DFT results

According to PBE+D3(BJ), AlTaS4 (space group P-6m2) has a volume per atom of 17.8 Å³/atom.
At the PBEsol level, strontium selenogallate (space group Cccm) shows a volume per atom of 26.1 Å³/atom.
According to LAK, calcium nitride chloride (space group P-3m1) has a volume per atom of 19.4 Å³/atom.
At the PBE+U level, Mn4Co3O8 (space group C2/m) shows a volume per atom of 11.0 Å³/atom.
At the PET-OMAD-S (machine-learned potential) level, A15 Nb3Ga (space group Pm-3n) (-1.5% uniaxial strain along [001]) shows a volume per atom of 16.7 Å³/atom. Measurements on unstrained Nb3Ga (Pm-3n) find a volume of 17.21 Å³/atom (diffraction).
At the LAK level, LiBiV4O12 (space group P-1) (at a pressure of 5 GPa) shows a volume per atom of 11.6 Å³/atom.
At the PBE level, Sn3CdZnSe5 (space group Cm) shows a volume per atom of 26.1 Å³/atom.
At the PET-OMat-S (machine-learned potential) level, TaNbTiN3 (space group P-6m2) (-1% uniaxial strain along [11-20]) shows a volume per atom of 10.4 Å³/atom.
According to PET-OMat-S (machine-learned potential), YAu3 (space group Pm-3m) has a volume per atom of 20.7 Å³/atom.
According to PBEsol, Ti2GaB (space group P63/mmc) has a volume per atom of 14.4 Å³/atom.
At the PBEsol level, HfRhGe (space group P-62m) (at a pressure of 2 GPa) shows a volume per atom of 16.0 Å³/atom.
At the PBE level, Si5C3Ge2 (space group R3m) shows a volume per atom of 13.8 Å³/atom.
According to PBE, WReO6 (space group P4/mmm) has a volume per atom of 13.9 Å³/atom.
At the PBEsol level, ZrTiSi2 (space group Pmn21) (-1.5% uniaxial strain parallel to [010]) shows a volume per atom of 15.8 Å³/atom.
According to PBE, delafossite AgTaN2 has a volume per atom of 13.7 Å³/atom.
At the SevenNet-0 (machine-learned potential) level, scandium aluminate (space group R3c) (+1.5% (0001) biaxial strain) shows a volume per atom of 10.2 Å³/atom. Measurements on unstrained ScAlO3 (Pnma) find a volume of 9.30 Å³/atom (diffraction).
At the PET-MAD-S 1.6 (machine-learned potential) level, PtCu3Al6 (space group Pm) (-2% uniaxial strain parallel to [001]) shows a volume per atom of 14.8 Å³/atom.
According to PET-MAD-S 1.6 (machine-learned potential), TaNbVN3 (space group P-6) (-3% (0001) biaxial strain) has a volume per atom of 10.2 Å³/atom.
According to revPBE, Pb3Ti2ZrO9 (space group P4/mmm) has a volume per atom of 13.5 Å³/atom.
At the revPBE level, SrCuSb (space group P63/mmc) (-1% uniaxial strain parallel to [0001]) shows a volume per atom of 27.3 Å³/atom.
According to PBE, phenacite-type germanium nitride (+2% (0001) biaxial strain) has a volume per atom of 13.1 Å³/atom.
At the PBEsol level, GeSi2 (space group C2/m) (-1.5% (001) biaxial strain) shows a volume per atom of 20.5 Å³/atom.
At the PET-MAD-S 1.6 (machine-learned potential) level, CsCl-type cesium bromide (space group Pm-3m) (at a pressure of 6 GPa) shows a volume per atom of 32.1 Å³/atom.
According to rev-vdW-DF2, BaAl2 (space group Fd-3m) has a volume per atom of 26.0 Å³/atom.